Simulation summary

We ran hybrid DFT (HSE06) on K$_3$O$_7$Si$_2$Y (space group P6$_3$/mcm) and found that its calculated energy band gap is 5.3 eV.

When N$_3$TaZn$_2$ (space group Cmc2$_1$) (start: r²SCAN) is calculated with GW (G0W0 from r2SCAN), the calculated energy band gap is 3.6 eV. As measured, N3TaZn2 (alloy, P63mc) has a band gap of 2.4 eV (film, UV-Vis absorption).

When CaNb$_{16}$O$_{32}$Sr$_7$ (space group Cm) is calculated with r2SCANh, the calculated energy band gap is 1.9 eV.

We ran hybrid DFT (HSE06) on SnIr2O6 (space group C2/m) and found that its calculated energy band gap is 1.5 eV.

We ran r2SCAN+rVV10 on Ge$_3$La$_5$N (space group P6$_3$/mcm) and found that its calculated energy band gap is 0.0 eV.

When Ag16CdIn14TeSe16S16 (space group C2) (no spin) is calculated with HSEsol, the calculated energy band gap is 1.3 eV.

When O$_3$PdS (space group P2$_1$/m) is calculated with G0W0 with spin-orbit coupling, the calculated energy band gap is 2.9 eV.

We ran DFT (r2SCAN) on K3Au3Tl2 (space group Cmcm) and found that its calculated energy band gap is 0.0 eV.